First-principles data

BaFCl (P4/nmm) by HSE06 → lowest zone-center optical phonon frequency (negative if imaginary) 79.36 cm^-1
Rb2Ag2ThO4 (C2/m) by PBEsol → average volume per atom 19 Å3/atom
rock-salt CaO (Fm-3m), shear strain of +5.4% between the [110] and [001] directions by r²SCAN → static εr 14 [measured: unstrained CaO (Fm-3m): static permittivity = 11.1 (infrared dielectric response)]
Mg3ZnTe4 (P-43m) by r²SCAN → average lattice thermal conductivity at room temperature 11.64 W/(m K), Tr(κL)/3 at room temperature with zero isotopic mass variance 12.14 W/(m K)
PoAlGaO4 (I-4m2) by PBEsol (remark: doubtful) → mean electronic dielectric constant ε∞ 3.804, zero-frequency electronic refractive index (directional average) 1.950
PbSe2 (Fd-3m) by r²SCAN → formation energy from the elements -0.1 eV per atom
Zr3WSSe7 (Pm), using the Mo3WSSe7 cell parameters by r²SCAN → density of states within about 0.4 eV of the Fermi energy 0.435 states/eV per atom
LiOsF6 (P312) by PBEsol (remark: doubtful) → reciprocal of the direction-averaged inverse hole effective mass 6.135 m0
Mo4Pd (Fmmm) by PBEsol → crystal density 10.76 g/cc, average nearest-neighbor distance 2.682 Å, lattice constant a 3.193 Å, b-axis length 4.311 Å, c-axis length 21.98 Å, average nearest-neighbor distance at the 14-coordinate Mo site 2.880 Å
InAl5AsSb5 (P3m1), biaxially strained by +1.5% in the (11-20) plane by HSE06 → calculated lowest direct band-gap energy E_dir 1.013 eV, energy difference ΔE with respect to the unstrained lattice 4.763 meV atom⁻¹, mean biaxial stress (tension positive) 1.719 GPa
Zr4InB2Se (P-6m2) by PBEsol → average volume per atom 18 Å3/atom
PbTe3 (P4/mmm) by PBEsol → lowest zone-center optical phonon frequency (negative if imaginary) 33.78 cm^-1
ZnAl2GeO6 (R3), using the ZnAl2SnO6 cell parameters by r²SCAN (remark: without LO-TO splitting) → highest optical phonon frequency at Γ 669 cm^-1
CsSnBr3 (R-3c) by B3LYP → average volume per atom 42 Å3/atom
CdScAu2Si2 (P-6m2) by OFR2 → formation energy from the elements -0.4 eV per atom
CuGaSTe (I2_12_12_1) by HSE06 → average volume per atom 23 Å3/atom
Na3Ir3SeS5 (Cm) by r²SCAN → average volume per atom 18 Å3/atom
Bi2PS (R-3m) by optB88-vdW → density of states within about 0.2 eV of the Fermi energy 0.509 states/eV per atom, average vF 8.264 10⁵ m/s
NiPSe3 (C2/m), biaxially strained by +2.4% in the (001) plane by rVV10 (remark: not the ground state) → lowest zone-center optical phonon frequency (negative if imaginary) 66.10 cm^-1
NaCl-type GaN, uniaxial [001] strain of +2%, laterally clamped by HSE06 → calculated lowest direct band-gap energy E_dir 3.704 eV [measured: unstrained GaN (hexagonal, P63mc): band gap = 3.44 eV (298 K)]
Ti2Rh (I4/mmm), +1% (100) biaxial strain, out-of-plane dimension fixed by r²SCAN (remark: without LO-TO splitting) → highest optical phonon frequency at Γ 341 cm^-1
Ti2ZnGa (P4/mmm) by LDA → average volume per atom 14 Å3/atom
AgInSe2 (R3m) by HISS → calculated band gap 0.0 eV [measured: AgInSe2 (chalcopyrite, I-42d): band gap = 1.2 eV (direct)]
1T-PdS2 by r²SCAN+D3(BJ) → average volume per atom 17 Å3/atom [measured: PdS2 (Pbca): volume = 18.99 Å³/atom (diffraction)]